First-principles data

According to HSE06+BSE, trigonal KScMnCl6 (space group P312) has a binding energy of the lowest zero-momentum exciton of 1.663 eV, an excitation energy of the lowest-lying bright excitonic state of 3.359 eV and a refractive index at λ = 589 nm from the Bethe–Salpeter equation of 1.759. According to DFT (PBEsol), rhombohedral BaHfSb2 (space group R-3m) has an electronic DOS in a window of about ±0.2 eV centered on the Fermi energy of 0.234 states/eV per atom, a mean Fermi speed of 6.126 10⁵ m/s, a G_VRH of 27.37 GPa, a Young's modulus E in the Hill approximation of 70.42 GPa, a C11 of 86.19 GPa and a C12 of 27.68 GPa. According to PET-OMat-S+D3(BJ) (machine-learned potential), trigonal silicon phosphide (space group P-3m1) (-1% biaxial strain in the (0001) plane) has a volume per atom of 19.1 Å3/atom. As measured, unstrained SiP (Cmc21) has a volume of 20.64 Å³/atom (293 K, diffraction). According to BLYP, CdZn3Te4 (space group P-43m) has a volume per atom of 33.3 Å3/atom. According to EAM (force field), hexagonal MoNi2 (space group P6/mmm) has a G_VRH of 48.42 GPa, a Young's modulus E in the Hill approximation of 129.2 GPa, a C11 of 222.5 GPa, a C12 of 102.7 GPa, a C13 of 65.63 GPa and a C33 of 256.0 GPa. According to r2SCAN+rVV10, Zr2N2O (space group I4/mmm) has a calculated energy gap of 2.04 eV. At the MS1 level, orthorhombic WIn2AsO8 (space group Cmmm) (on the lattice of WIn2SbO8) shows a calculated energy gap of 0.00 eV. At the r2SCAN+rVV10 level, tetragonal FeCu4S4 (space group I-42m) shows an electronic DOS in a window of about ±0.2 eV centered on the Fermi energy of 0.313 states/eV per atom, a spin polarization near E_F of 92.65 % and a largest local spin magnetic moment μ_spin of 3.256 μB. At the PET-OMat-S (machine-learned potential) level, tetragonal IrNi4 (space group I4/m) shows a formation enthalpy of 0.00 eV/atom. At the DFT (PBEsol) level, tetragonal Ag4IrCu (space group I422) shows a ρλ along the c-axis of 18.51 10⁻¹⁶ Ω m². According to OFR2, ZrGe (space group Pnma) (remark: doubtful: it includes the strain energy of another functional's geometry) has a formation enthalpy of -0.85 eV/atom. At the AM05 level, YScGa2N4 (space group P4mm) (remark: doubtful) shows an electron band mass of 0.26 m_0. At the rev-vdW-DF2 level, tetragonal TaSiSb (space group P4/nmm) shows a formation enthalpy of -0.23 eV/atom. According to r2SCAN meta-GGA, tetragonal CsK3H4 (space group I4/mmm) (at 4.5 GPa) has an average ε_∞ of 2.904, a direction-averaged n(0) of 1.704 and a Δn (n_e − n_o) of -0.011. At the r2SCAN meta-GGA level, hexagonal Ni3Pb (space group P63/mmc) shows a ρ of 11.93 g/cm3, a nearest-neighbor distance averaged over all atoms of 2.545 Å, a cell parameter a of 5.380 Å, a c of 4.255 Å and an average Ni-site bond length (10 nearest neighbors) of 2.606 Å. According to r2SCAN meta-GGA, rhombohedral KCoTe2 (space group R3m) has a formation enthalpy of -0.48 eV/atom. According to MS1, rhombohedral Y2ZnPd3 (space group R-3m) has a formation enthalpy of -0.84 eV/atom. According to DFT (PBEsol), tetragonal TaAuPtNi (space group I-4m2) has a volume per atom of 14.7 Å3/atom. According to HSE06 hybrid DFT, orthorhombic Fe3PtPd2 (space group Cmmm) (remark: doubtful: it relaxed to a cell whose proportions differ from the given one's by over 8%) has a min. optical phonon freq. at Γ (imag. as negative) of -257.0 cm⁻¹. At the LDA+SOC level, La3AlO (space group Pm-3m) shows an electronic DOS in a window of about ±0.2 eV centered on the Fermi energy of 0.660 states/eV per atom. According to MS2, tetragonal silver aluminum selenide (space group P42/m) (remark: doubtful: it includes the strain energy of another functional's geometry) has a relative energy E_rel (reference: I-42d structure) of 59.52 meV/atom. According to DFT (PBEsol), rhombohedral CaSb2SnO6 (space group R3) (remark: without LO-TO splitting) has a highest optical phonon frequency at Γ of 660 cm⁻¹. At the r2SCAN meta-GGA level, YMoGe (space group P4/nmm) shows a volume per atom of 19.9 Å3/atom. At the DFT-LDA level, rhombohedral CdAlAsS (space group R3m) shows a volume per atom of 22.8 Å3/atom. At the r2SCAN meta-GGA level, orthorhombic HfGe (space group Cmcm) shows a ρ of 11.51 g/cm3, a nearest-neighbor distance averaged over all atoms of 2.660 Å, a cell parameter a of 3.754 Å, a lattice constant b of 10.03 Å, a c of 3.850 Å and an average Hf-site bond length (7 nearest neighbors) of 2.804 Å. At the DFT-LDA level, stannite Cu2HgSnSe4 (space group I-42m) (remark: without LO-TO splitting) shows a highest optical phonon frequency at Γ of 228 cm⁻¹. According to PET-OMAD-S (machine-learned potential), HfSe (space group P-6m2) has a G_VRH of 91.12 GPa, a Young's modulus E in the Hill approximation of 223.8 GPa, a C11 of 216.1 GPa, a C12 of 77.52 GPa, a C13 of 96.07 GPa and a C33 of 277.8 GPa. At the vdW-DF-cx level, rhombohedral sodium nitrate (space group R32) shows a min. optical phonon freq. at Γ (imag. as negative) of -52.71 cm⁻¹. At the DFT (PBEsol) level, tetragonal NbNi2Ag (space group P4/mmm) shows a formation enthalpy of 0.00 eV/atom. According to DFT-LDA, pyrite-type silicon diphosphide has an electronic DOS in a window of about ±0.4 eV centered on the Fermi energy of 0.129 states/eV per atom. At the DFT (PBEsol) level, monoclinic Fe2CoGe (space group C2/m) (remark: doubtful: it relaxed to a cell whose proportions differ from the given one's by over 8%) shows an electronic DOS in a window of about ±0.4 eV centered on the Fermi energy of 0.975 states/eV per atom, a spin polarization near E_F of -48.83 % and a largest local spin magnetic moment μ_spin of 2.241 μB. At the DFT (PBEsol) level, zinc-blende magnesium selenide (space group F-43m) shows a G_VRH of 15.10 GPa, a Young's modulus E in the Hill approximation of 41.02 GPa, a C11 of 59.23 GPa, a C12 of 42.57 GPa and a C44 of 22.47 GPa.